Computed values

We ran r2SCAN on Li6SbBi (#166) (+0.5% biaxial strain in the (0001) plane) and found that its hole mass (harmonic mean over directions) is 0.253 m_e, its energy relative to the unstrained cell is 0.294 meV/atom and its mean in-plane stress, positive in tension is 0.551 GPa. We ran PBE on monoclinic copper(II) fluoride (#14) (remark: not the ground state) and found that its lattice constant a is 3.342 Å, its lattice constant b is 4.617 Å, its lattice constant c is 5.413 Å, its density is 4.676 g/cm³, its mean distance to the nearest neighbour is 1.953 Å and its β of the conventional cell is 120.3 °. Measurements on CuF2 (P21/c) find a = 3.294, b = 4.568, c = 5.358 Å (4.2 K, neutron powder diffraction, on the paper's own axes) and a density of 4.85 g/cm³. When Ti2CTe2 (I4/mmm) (on the lattice of Hf2CTe2) is calculated with PBE, the density of states within about 0.2 eV of the Fermi level is 0.926 states/eV per atom, the spin polarisation near the Fermi level is 26.11 % and the largest spin moment on one atom is 0.084 μB. We ran PBE+D3(BJ) on α-beryllium chloride (#72) and found that its lowest optical phonon at the zone centre (negative if imaginary) is 71.59 cm⁻¹. When zinc-blende gallium antimonide (#216) is calculated with PBEsol, the lattice constant a is 6.111 Å, the density is 5.572 g/cm³, the mean distance to the nearest neighbour is 2.646 Å, the shortest distance from Sb to its first shell of neighbours is 2.646 Å and the longest distance from Sb to its first shell of neighbours is 2.646 Å. In the lab, it shows a = 6.13 Å (zincblende) and a density of 5.619 g/cm³ (single crystal, 293 K). We ran PBE+D3 on ordered In0.6Al0.4As0.8P0.2 (#160) and found that its hole mass (harmonic mean over directions) is 0.089 m_e. We ran PET-OMAD-S (machine-learned potential) on Li2ZrMoO6 (R3) (at 7.5 GPa) and found that its volume is 10.0 Å³/atom. We ran SevenNet-l3i5 (machine-learned potential) on ordered Cd0.75Zn0.25F2 (#65) and found that its shear modulus (Hill average) is 23.81 GPa, its Young's modulus (Hill average) is 65.08 GPa, its Poisson's ratio (Hill average) is 0.367, its longitudinal speed of sound in a polycrystal is 4.709 km/s, its transverse speed of sound in a polycrystal is 2.159 km/s and its elastic Debye temperature is 293.5 K.